indium gallium antimonide (In6GaSb7) (space group R3m) by r²SCAN (remark: metallic, and in good metals electrons carry most of the heat; the lattice part leaves out scattering by electrons, so may be too high) => lowest zone-center optical phonon frequency (negative if imaginary) 21.20 cm-1, average lattice thermal conductivity at 300 K 11.02 W/m-K, κL (⊥ c, 300 K) 11.60 W/m-K, lattice contribution to the c-axis thermal conductivity at 300 K 9.851 W/m-K, κl,avg (300 K, no isotope scattering) 11.08 W/m-K
intermetallic Mo2Ru4CuAl (space group R-3m) by MACE-MPA-0 (machine-learned potential) => polycrystalline shear modulus in the Voigt-Reuss-Hill approximation 71.78 GPa, VRH Young's modulus 198.5 GPa, elastic modulus C11 431.6 GPa, elastic modulus C12 234.3 GPa, elastic modulus C13 183.8 GPa, elastic modulus C33 467.4 GPa
lanthanum gallium selenide (LaGaSe2) (space group P2_1), at 2 GPa by GGA-PBEsol (remark: doubtful: the cell may not be fully relaxed) => lowest zone-center optical phonon frequency (negative if imaginary) 18.72 cm-1
Ga3AgAs2Te2 (space group P-4m2) by GGA-PBEsol => elastic modulus C44 27.71 GPa, Poisson's ratio (Hill) 0.321, speed of sound (longitudinal, polycrystalline) 3.929 km s⁻¹, isotropic aggregate VS 2.017 km s⁻¹, Debye temperature from elastic constants 226.5 K
GaIn2BP4 (space group Pmm2) by r2SCAN+D4 => mean atomic volume 20 Å3/atom
intermetallic AuCuGa4 (space group P4/mmm) by HSE => N(E) within ~0.2 eV of EF 0.257 states/eV per atom
zirconium aluminum nitride (Zr2AlN) (space group R-3m), on the lattice of Zr2InN by HSE => N(E) within ~0.2 eV of EF 0.322 states/eV per atom, mean Fermi velocity ⟨vF⟩ 4.978 10⁵ m/s
zinc aluminum selenide (Zn3Al2Se6) (space group R3) by DFT-LDA => computed energy band gap 1.6 eV
aluminum arsenide (AlAs) (space group P4_2/mnm) by HSE => computed energy band gap 2.1 eV; vs expt.: AlAs (F-43m): band gap = 2.16 eV (298 K)
SnCa2GeSe4 (space group P2/m) by MS1 => E_form -1.1 eV per atom
intermetallic YPt2Pd (space group Cmmm) by r2SCAN+SOC => mean atomic volume 17 Å3/atom
magnesium cadmium telluride (MgCdTe2) (space group R3m) by r²SCAN => mean atomic volume 34 Å3/atom
intermetallic Cd3Y6Al2In (space group Immm) by r²SCAN => mean atomic volume 25 Å3/atom
K2HSCl (space group P21/m) by PET-MAD-S 1.6 (machine-learned potential) => lowest zone-center optical phonon frequency (negative if imaginary) 55.59 cm-1
ZnSe (space group R3m) by GGA-PBEsol => mean atomic volume 22 Å3/atom; vs expt.: ZnSe (F-43m): volume = 22.55 Å³/atom (diffraction)
boron nitride (BN) (space group F-43m), +1% uniaxial strain along [001] by DFT-LDA => computed lowest direct bandgap 8.670 eV; vs expt.: BN (hexagonal (h-BN), P63/mmc): smallest direct gap = 6.45 eV (film, doped, 300 K, photocurrent excitation spectroscopy)